Q: What does r2SCAN give for cubic Sc₃Sn [Pm3̄n]?
A: The atomic volume is 23 A^3/atom.

Q: What does HSE06 give for Ag2ZrF8 [I422]?
A: The calculated E_gap is 3.2 eV.

Q: What does r2SCAN give for trigonal Mo₂RuH₂ [P3m1]?
A: The magnetic moment is 0.0 μ_B/atom.

Q: What does PBE give for VAlB [Cmcm]?
A: The G is 133.6 GPa and the elastic modulus is 319 GPa.

Task: estimate the a Pourbaix diagram (r²SCAN+U, with tabulated energies of ions and oxides) result for inverse spinel NiCo₂O₄ [Imma].
Answer: highest atomic fraction in aqueous or gaseous species (excluding O and H atoms) at pH 14 over the potential range 0.6 to 1.5 V 100 %, PBR based on oxygen-containing solid products at the largest decomposition driving force (pH 14, 0.6 to 1.5 V) 0.0 and highest energy above the Pourbaix hull at pH 14 for potentials from 0.6 to 1.5 V 0.09 eV/atom

Task: estimate the HSE06 result for tetragonal GeSi₂O₆ [I4̄2d].
Answer: calculated E_gap 7.0 eV

Task: estimate the vdW-DF3-opt2 result for NbOBr3 [C2] (no spin).
Answer: density 4.12 g/cm³

Q: What does r2SCAN give for tetragonal HgBeCrF₄ [P4/n]?
A: The atomic volume is 17 A^3/atom.